DFT results

Ga4PAs3 (P-43m)
functional: SOGGA
calculated minimum direct band gap: 0.866 eV
measured: Ga4PAs3 (alloy, F-43m): band gap = 1.72 eV (film, photoluminescence)

trigonal Mg4O8PbSi (P3m1)
functional: HSE
calculated minimum direct band gap: 3.635 eV

CsLiZrF6 (P312)
functional: DSH
calculated minimum direct band gap: 13.20 eV

tetragonal caesium tellurate (Cs2TeO4) (I4/mmm), on the lattice of Rb2TeO4
functional: GGA-PBEsol
remark: doubtful: two programs disagree under PBEsol
calculated minimum direct band gap: 1.655 eV

trigonal Al5GaN6 (P3m1), -2% uniaxial strain along [0001]
functional: GGA-PBEsol
calculated minimum direct band gap: 3.357 eV

Rb2InLaS4 (P2/m)
functional: optPBE-vdW
calculated minimum direct band gap: 1.146 eV

Na3SbSe4 (I-42m)
functional: SCAN
calculated minimum direct band gap: 1.996 eV

orthorhombic AgC4InN2P2 (Cmm2)
functional: HSE
calculated minimum direct band gap: 4.359 eV

monoclinic In2N4SiZn (Pm)
functional: revTPSS
calculated minimum direct band gap: 0.282 eV

Lu2S2Te (P-3m1)
functional: r²SCANh
calculated minimum direct band gap: 3.162 eV

full-Heusler AlFe2Ta (Fm-3m)
functional: GGA-PBEsol
calculated minimum direct band gap: 0.306 eV

monoclinic Cu2S3Si (Cc), +1.8% shear strain between [010] and [100]
functional: GGA-PBEsol
calculated minimum direct band gap: 1.182 eV
measured: unstrained Cu2S3Si (Cc): band gap = 2.56 eV (powder)